First-principles data

Task: estimate the PET-OMat-S (machine-learned potential) result for tetragonal GeP (space group I4mm).
Answer: ΔE<sub>f</sub> 0.05 eV/atom
In experiments on GeP (C2/m), the formation enthalpy is -25.12 kJ/mol (298 K, dissociation pressure).